Computed values

At the r2SCAN+rVV10 level, K₆HgO₂ (P-31m, trigonal) shows a magnitude of the O quadrupole coupling constant of 0.213 MHz and a highest ν_NQR(O) of 0.064 MHz. At the r2SCAN+U level, BiCrF5 (C2/c) shows a mean-field transition temperature T_MF of 5.8 K and a Weiss temperature of -7.0 K. At the r2SCAN+rVV10 level, MoHS (P2₁/m, monoclinic) shows an ω_p of 3.05 eV, a Fermi-surface rms average of v_F of 4.09 ×10⁵ m/s, a ρ_0 × λ of 24.0 ×10⁻¹⁶ Ω m², a minimum plasma energy ħω_p of 0.93 eV, a largest principal plasma frequency of 4.11 eV and a ρ × λ (best axis) of 13.9 ×10⁻¹⁶ Ω m². According to r2SCAN+rVV10, C₄H₁₂AlF₅N₁₀ (Fdd2, orthorhombic) has an aluminum 3p occupation number per atom of 0.5, a barycentre of the filled part of the Al 3p band referenced to the valence band edge E_v of -5.73 eV, a carbon 2p occupation number per atom of 1.9, a barycentre of the filled part of the C 2p band referenced to the valence band edge E_v of -6.99 eV, a nitrogen 2p occupation number per atom of 3.6 and a barycentre of the filled part of the N 2p band referenced to the valence band edge E_v of -5.68 eV. In experiments on BaAu2In2 (Pnma), the volume is 25.51 Å³/atom (293 K, diffraction). At the r2SCAN level, BaAu2In2 (I4/mmm) shows a cell volume per atom of 26.2 Å^3/atom. At the r2SCAN level, CoRhSi (P4/nmm, tetragonal) shows a magnetic moment of 0.00 μB/atom. According to r2SCAN+rVV10, Ag₃Te₂Se₄ (C2/m, monoclinic) has a selenium 4p occupation number per atom of 4.6 and a band center ε_4p − E_F of occupied Se states of -2.96 eV. According to r2SCAN, PdSnF6 (P-31c) has a Néel temperature of 9.9 K, a mean-field transition temperature T_MF of 16 K, a Weiss temperature of -25 K, a total magnon bandwidth W_mag of 5.3 meV, a fastest spin-wave speed of 4.0 km/s and a minimum spin-wave velocity of 0.94 km/s.